Simulation summary

Crystal	Symmetry	Case	measured	Method	Remark	Result
Cu$_4$SnSiO$_8$	C2/m	-	-	SevenNet-0 (machine-learned potential)	-	incompressibility 135 GPa
KMgYN$_2$	P$\bar{4}$m2	at 1 GPa	-	PBEsol	-	unit cell dimension a 4.088 Å; c-axis lattice parameter 6.191 Å; density 2.894 g/cm³; mean nearest-neighbour distance 2.384 Å; minimum distance from Mg to its nearest neighbors 2.227 Å; first-shell Mg bond distance (max.) 2.227 Å
Sm$_2$CuO$_4$	I4/mmm	on the lattice of La2CuO4	-	PBEsol	-	magnetic moment per atom 1.41 μ_B/atom
TaW$_2$	Fmmm	-1% uniaxial strain along [100]	-	PBEsol	-	theoretical energy band gap 0.00 eV
VWO$_4$	Pmn2$_1$	-	-	PBE	-	average volume per atom 10.8 A^3/atom
Na$_2$TaNbO$_6$	Fm$\bar{3}$m	-	-	HSE06@PBE	-	theoretical energy band gap 3.79 eV
WC-type TaN	-	+0.5% biaxial strain in the (0001) plane	unstrained TaN (ε, hexagonal B35): band gap 0 eV (a metal, no gap)	r²SCAN	-	theoretical energy band gap 0.00 eV
GeSnSSe	P4/mmm	-	-	MACE-MPA-0 (machine-learned potential)	-	incompressibility 59 GPa
MnFeCoNi$_9$	Amm2	-	-	r²SCAN	doubtful: it includes the strain energy of another functional's geometry	formation enthalpy -0.11 eV per atom
full-Heusler AlTaFe2	Fm-3m	-	-	PW91	doubtful: it includes the strain energy of another functional's geometry	formation enthalpy -0.45 eV per atom
GdYTe$_2$	P$\bar{6}$m2	-1.2% biaxial strain in the (11-20) plane	-	PBEsol	-	(11$\bar{2}$0) out-of-plane strain 1.127 %
MgNd	P4/mmm	-	MgNd (Pm-3m): volume 28.96 Å³/atom (diffraction)	PBEsol	-	average volume per atom 28.7 A^3/atom